Calculations on AuS2Br (space group C2/m) with r2SCAN+rVV10 yield a net magnetization of 0.00 μB per atom.
With DFT (PBEsol), we obtain for tetragonal KCu$_{2}$S$_{2}$ (space group No. 139) a calculated energy band gap of 0.00 eV.
Calculations on rhombohedral MoF$_{3}$ (space group No. 167) with r2SCAN+U yield a D$_{calc}$ of 4.47 g/cm³ and an energy above the convex hull of competing phases of -287 meV/atom. Experimentally, it has a density of 4.64 g/cm³ (hexagonal, 298 K).
Calculations on β′-MoO$_{3}$ (space group No. 14) with r2SCAN+U yield a bulk modulus of 35 GPa.
Calculations on monoclinic FeTiCl$_{4}$ (space group No. 12) with r2SCAN+U+rVV10 yield a largest local moment of 3.61 Bohr magnetons, a magnetisation μ$_{0M}$ of 0.00 T and a magnetic energy difference ΔE = E$_{other}$ − E$_{FM}$ (lowest-energy other order) of -21 meV per magnetic atom.
Calculations on La2Al3I12Cl3 (space group R32) with DFT (r2SCAN) yield an energy above the convex hull of competing phases of 25 meV/atom.
With r2SCAN+rVV10, we obtain for triclinic Cd$_{13}$Sb$_{10}$ (space group No. 1) a net magnetization of 0.00 μB per atom.
Calculations on In(OH)3 (space group Cc) with hybrid DFT (HSE06) yield a calculated energy band gap of 4.69 eV. Measurements on In(OH)3 (cubic, Im-3) find a band gap of 4.99 eV (powder, UV-vis diffuse reflectance).
With r2SCAN+U, we obtain for Cr2NbVO8 (space group Imm2) a volume per atom of 10.3 Å³/atom.
With r2SCAN+rVV10, we obtain for tetragonal RbAgHgTe$_{2}$ (space group No. 119) a net magnetization of 0.00 μB per atom.
With DFT (PBE), we obtain for AgCl6 (space group R-3) a formation energy of -0.03 eV per atom.
With r2SCAN+U, we obtain for CoAlBO4 (space group Imma) a volume per atom of 8.0 Å³/atom.
Calculations on rhombohedral TiNbSe$_{4}$ (space group No. 160) with r2SCAN+rVV10 (remark: the magnetic order is undecided) yield a largest local moment of 0.53 Bohr magnetons, a magnetisation μ$_{0M}$ of 0.07 T, a magnitude of the spin polarisation of the Fermi-level density of states of 56 % and a magnetic energy difference ΔE = E$_{other}$ − E$_{FM}$ (lowest-energy other order) of 0.6 meV per magnetic atom.
With DFT (r2SCAN), we obtain for orthorhombic AuUTe (space group No. 62) a net magnetization of 1.00 μB per atom.
With DFT (r2SCAN), we obtain for V4InAlC2 (space group P-6m2) a D$_{calc}$ of 6.11 g/cm³, an energy above the convex hull of competing phases of 13 meV/atom, a cohesive energy of 5.49 eV per atom and a D(E$_{F}$) of 0.61 per eV per atom.
With DFT (r2SCAN), we obtain for rhombohedral LiEuS$_{2}$ (space group No. 166) a rigidity modulus of 23 GPa and an E of 59 GPa.